Calculated properties

Bi₃SbTe₄S₂ in Pm was studied in rVV10, where its compression modulus equals 34 GPa.

GeSn in Pmna was studied in r²SCAN (remark: metallic, and in good metals electrons carry most of the heat; the lattice part leaves out scattering by electrons, so may be too high), where its lowest Γ-point phonon frequency excluding acoustic modes (imaginary reported as negative) equals 38.58 cm-1, its orientation-averaged phonon thermal conductivity at room temperature equals 14.00 W m⁻¹ K⁻¹ and its average κL at room temperature (isotopically pure) equals 14.84 W m⁻¹ K⁻¹.

Within r²SCAN, orthorhombic CsPbBr₃ in Pnma (+2.4% axial strain along [100] at fixed cross-section) is found to have a lowest Γ-point phonon frequency excluding acoustic modes (imaginary reported as negative) of 18.14 cm-1, a one-third of the trace of the high-frequency dielectric tensor of 3.560 and a n∞ (orientational average) of 1.887.

Within r²SCAN, Mg₇Zn in P6̄m2 (remark: doubtful: the k-mesh, or the interpolation on it, may be too coarse) is found to have a N(E) within ~0.2 eV of EF of 0.273 states/eV per atom.

Within PBEsol, TaNbRu in Fmm2 is found to have a N(E) within ~0.4 eV of EF of 0.852 states/eV per atom, an ω_max(Γ) of the simulation cell of 246.6 cm-1 and an energy relative to the composition-weighted average of Ta₂Ru and Nb₂Ru in their I4/mmm forms of -2.715 meV per atom.

Within PET-OMAD-S (machine-learned potential), Pb2GeSn in Pmm2 is found to have an atomic volume of 34.8 Å³ per atom.

Experiment gives unstrained Ga2S3 (γ, F-43m) an electronic permittivity of 5.8 (298 K, infrared reflectivity). monoclinic Ga₂S₃ in Cc (+1.2% (001) biaxial strain) was studied in r²SCAN, where its lowest Γ-point phonon frequency excluding acoustic modes (imaginary reported as negative) equals 74.18 cm-1, its one-third of the trace of the high-frequency dielectric tensor equals 5.386 and its n∞ (orientational average) equals 2.321.

CrMnAl in I4mm was studied in LAK, where its N(E) within ~0.2 eV of EF equals 0.559 states/eV per atom and its average band velocity magnitude at EF equals 3.118 10⁵ m/s.

Ag₂ZnPbO₄ in I4̄ was studied in HSE06, where its calculated lowest direct band-gap energy E_dir equals 0.326 eV.

As measured, CdIn2O4 (Fd-3m) has a volume of 13.75 Å³/atom (diffraction). Within PBEsol, spinel CdIn₂O₄ in Fd3̄m is found to have an atomic volume of 13.9 Å³ per atom.

Zr₂CoIr₃In₂ in C222 (+2% (010) biaxial strain) was studied in r2SCAN+rVV10, where its N(E) within ~0.2 eV of EF equals 0.370 states/eV per atom, its strain-induced change in total energy equals 10.08 meV per atom and its mean in-plane stress (negative in compression) equals 4.397 GPa.

BaSrCdP₂ in Cmc2₁ was studied in PBE0, where its atomic volume equals 28.6 Å³ per atom.

Within CHGNet 0.3.0 (machine-learned potential), VNi in P2₁/m is found to have a lowest Γ-point phonon frequency excluding acoustic modes (imaginary reported as negative) of 87.38 cm-1.

YTaGe in P4/nmm was studied in PBEsol, where its c-axis resistivity scaling figure of merit (ρ0λ) equals 16.69 10⁻¹⁶ Ω m².

TiSe₂ in P6₃mc (+1.6% (0001) biaxial strain, out-of-plane dimension fixed) was studied in OFR2, where its N(E) within ~0.2 eV of EF equals 0.281 states/eV per atom.

As measured, PbSe0.5Te0.5 (alloy, Fm-3m) has a band gap of 0.3 eV (300 K, optical gap). Pb2SeTe in I-42d was studied in DD-RSH-CAM+SOC, where its calculated Eg equals 0.84 eV.

Within r²SCAN, Ca₃Lu₄O₉ in R32 is found to have an atomic volume of 14.4 Å³ per atom.

ScZrMn4 in F-43m was studied in PBEsol (remark: without LO-TO splitting), where its highest-frequency Γ mode without LO–TO splitting equals 332 cm-1.

Within r²SCAN, PtGe₂ in Pnnm is found to have an e-ph coupling constant of 0.447 and an electronic MFP λe (T = 300 K) of 6.895 nm.

CaIrCoSi₂ in I4̄m2 was studied in PET-OMat-S (machine-learned potential), where its formation energy per atom equals -0.78 eV/atom.

YRuIr in Imma (-3% biaxial strain in the (001) plane) was studied in HSE06, where its atomic volume equals 17.2 Å³ per atom.

Within r²SCAN, CsNS₃ in R3m is found to have an atomic volume of 29.1 Å³ per atom.

Nb₅V in C2/m was studied in HSE06, where its atomic volume equals 17.1 Å³ per atom.

TaRhCoZn in I4̄m2 was studied in HSE06 (remark: without LO-TO splitting), where its highest-frequency Γ mode without LO–TO splitting equals 234 cm-1.